Q: What does DFT-r2SCAN give for RbZnBi in P63/mmc?
A: The theoretical density is 5.50 g/cc and the ΔE vs. competing phases is -45 meV/atom.

Q: What does r2SCAN+U give for LiMn2O4 in C2/m?
A: The atomic volume is 9.4 Å³ per atom.
Experiment gives LiMn2O4 (Fd-3m) a volume of 10.03 Å³/atom (diffraction).

Q: What does DFT-HSE06 give for RbBiF6 in Fm-3m?
A: The theoretical bandgap is 5.68 eV.

Task: estimate the r2SCAN+rVV10 result for Mn3Cr2S6 in P-3m1 (remark: the magnetic order is undecided).
Answer: largest atomic magnetic moment 4.27 μ_B, magnetization 0.67 T and energy advantage of parallel spin alignment over the best alternative arrangement -50 meV per magnetic atom

Q: What does DFT-r2SCAN give for VTcOsGe in F-43m?
A: The atomic volume is 13.6 Å³ per atom.

Task: estimate the DFT-PBE result for NaAlSi in P4/nmm.
Answer: atomic volume 21.0 Å³ per atom
In experiments on NaAlSi (P4/nmm), the volume is 21.03 Å³/atom (diffraction).

Task: estimate the DFT-PBE result for Ba3Au2As2 in Immm.
Answer: ΔH_f -0.93 eV/atom

Task: estimate the DFT-r2SCAN result for MgBe2TeO6 in R-3.
Answer: magnetic moment 0.00 μB/atom

Task: estimate the DFT-r2SCAN result for CaAu2 in Fddd (no spin).
Answer: atomic volume 21.5 Å³ per atom
In experiments on CaAu2 (Imma), the volume is 21.88 Å³/atom (diffraction).

Q: What does DFT-r2SCAN give for Cs2RuPbH6 in Fm-3m?
A: The atomic volume is 15.6 Å³ per atom.

Task: estimate the DFT-PBEsol result for W2Mo2N3 in R3m.
Answer: ΔH_f -0.39 eV/atom

Q: What does r2SCANh give for CrF2 in P21/c?
A: The theoretical minimum direct band gap is 3.20 eV and the theoretical density is 3.84 g/cc.
Experiment gives it a density of 3.79 g/cm³ (298 K).